Calculated properties

Crystal; Symmetry; Case; Functional; Remark; Result; expt.
Au2ZnGeTe4; I-4; -; PBEsol; -; "arithmetic mean of the Voigt and Reuss shear moduli 18.61 GPa; Young's modulus E in the Hill approximation 50.15 GPa; C11 71.31 GPa; C12 47.84 GPa; C13 47.02 GPa; C33 67.73 GPa"; -
ordered Zn0.25Cd0.75S0.5Se0.5; Cm; -; PET-OMat-S (machine-learned potential); -; formation energy -0.65 eV/atom; -
Hf2Zr8CuAu; I4/mmm; -; BLYP; doubtful: it includes the strain energy of another functional's geometry; formation energy -0.11 eV/atom; -
ordered Hf0.5Zr0.5SiAs; P4mm; -; PBEsol; -; formation energy -0.81 eV/atom; -
SrHOBr; P6_3mc; -; LDA; -; minimum optical phonon frequency ω_min at the Γ point (imaginary modes negative) 36.58 cm⁻¹; -
NiPt; R-3m; (10-10) plane strained biaxially by +0.75%; r2SCAN; -; "density of states N(E) averaged over approximately EF ± 0.2 eV 0.608 states/eV per atom; mean Fermi velocity ⟨vF⟩ 5.512 10⁵ m/s; near-EF spin polarization -40.83 %; max. atomic spin moment ms 0.994 μ_B; strain energy Es 1.791 meV atom⁻¹; mean biaxial stress (tension positive) 2.791 GPa"; unstrained Ni0.5Pt0.5 (alloy, Fm-3m): ordered moment 0.28 μB (for Ni, magnetic diffuse neutron scattering)
CdZnO2; P63/mmc; -; PBEsol; -; formation energy -1.03 eV/atom; -
TaSiC2; Pmn2_1; -; PBEsol; -; volume 12.0 Å³ per atom; -
RhNiCd2; P4/mmm; -; HSE06; without LO-TO splitting; maximum zone-center phonon frequency (no LO-TO splitting) 219 cm⁻¹; -
Ti6PdPb; Pm-3; -; r2SCAN; without LO-TO splitting; maximum zone-center phonon frequency (no LO-TO splitting) 329 cm⁻¹; -
wurtzite Si0.5Ge0.5; -; under 3 GPa pressure; SevenNet-0 (machine-learned potential); -; volume 21.3 Å³ per atom; -
ordered Ca2Al1.5Ga0.5O5; C2/m; -; r2SCAN; -; electron effective mass m* 0.42 m_e; -
TaVGe; Fmmm; on the lattice of TaNbGe; r2SCAN; -; average V-site bond length (15 nearest neighbors) 3.079 Å; -
Pd2AuCu; P4/mmm; -; HSE06; -; bulk modulus B0 154 GPa; -
ordered BaSe0.25Te0.75; Pmmm; (001) plane strained biaxially by -0.8%; LDA; -; "strain energy Es 1.298 meV atom⁻¹; mean biaxial stress (tension positive) -0.565 GPa"; -
WGe2; I4/mmm; (001) plane strained biaxially by +2%; HSE06; -; "density of states N(E) averaged over approximately EF ± 0.2 eV 0.089 states/eV per atom; strain energy Es 16.35 meV atom⁻¹; mean biaxial stress (tension positive) 8.471 GPa"; -